We ran r²SCAN on ScBeZnMgNaSe5 (Pm) and found that its bulk modulus is 56 GPa.
We ran r²SCAN on AgMg6AlSn8B16O48 (R-3) and found that its bulk modulus is 154 GPa.
We ran r²SCAN on Sc2TeS2 (Fdd2) and found that its bulk modulus is 51 GPa.
When AlNdLa2Br3 (P4/mmm) is calculated with r2SCAN+rVV10, the bulk modulus is 47 GPa.
We ran r²SCAN on W2Co2Cs4N7 (P-1) and found that its bulk modulus is 40 GPa.
When Ru3ThDy3 (R3m) is calculated with r²SCAN, the bulk modulus is 106 GPa.
When BaSe3S4 (P3) is calculated with GGA-PBEsol, the bulk modulus is 18 GPa.
When Ni21B6Sb2 (Fm-3m) is calculated with r²SCAN, the bulk modulus is 234 GPa.
When Cd4Ir9Co2Ta3 (Cmmm) is calculated with r²SCAN, the bulk modulus is 185 GPa.
When Zr11ScN16 (C2/m) is calculated with r²SCAN, the bulk modulus is 185 GPa.
When Pt2NiSi3 (P2_12_12_1) is calculated with r²SCAN, the bulk modulus is 187 GPa.
When ZnMg26S27 (F-43m) is calculated with r²SCAN, the bulk modulus is 60 GPa.
When Cu2Pt5Co2 (P-3m1) is calculated with r²SCAN, the bulk modulus is 228 GPa.
We ran r²SCAN on Ga7Cu2Ti (I4/mmm) and found that its bulk modulus is 97 GPa.
We ran r²SCAN on Gd3CaN4 (Pm-3m) and found that its bulk modulus is 143 GPa.
We ran r2SCAN+U on W8Sn8O33 (P1) and found that its bulk modulus is 71 GPa.
When MoY6O12 (R-3) is calculated with r²SCAN, the bulk modulus is 155 GPa.
When ZnNi4O5 (C2/m) is calculated with r2SCAN+U, the bulk modulus is 209 GPa.
We ran r²SCAN on CuNdGe (I4_1md) and found that its bulk modulus is 91 GPa.
We ran r2SCAN+rVV10 on AlCdSbTe (Pmn2_1) and found that its bulk modulus is 48 GPa.
When X2-Y2SiO5 is calculated with r²SCAN, the bulk modulus is 98 GPa. Experiment gives Y2SiO5 (C2/c) a bulk modulus of 108 GPa (polycrystal, impulse excitation).
When InTiNi2 (Pmma) is calculated with r²SCAN, the bulk modulus is 143 GPa.
We ran r2SCAN+rVV10 on AlGa3Ba12Te2O24 (Cmmm) and found that its bulk modulus is 95 GPa.
When Sr6O5S (C2/m) is calculated with r²SCAN, the bulk modulus is 80 GPa.
We ran r²SCAN on AlBeY2BO7 (P2_1) and found that its bulk modulus is 176 GPa.
When Ca2B2O5 (P-1) is calculated with r²SCAN, the bulk modulus is 91 GPa.
We ran r²SCAN on CuY2LuO6 (Cmme) and found that its bulk modulus is 154 GPa.
When PrB6 (Pm-3m) is calculated with r²SCAN, the bulk modulus is 181 GPa.
We ran r2SCAN+U on VAlLa2O6 (C2/m) and found that its bulk modulus is 191 GPa.
We ran r2SCAN+U on Cu6NaO8 (Fm-3m) and found that its bulk modulus is 134 GPa.
We ran r2SCAN+rVV10 on Os2La4Si2SbO2Br (P4/nmm) and found that its bulk modulus is 79 GPa.
We ran r²SCAN on Ni8Si (I4/mmm) and found that its bulk modulus is 224 GPa.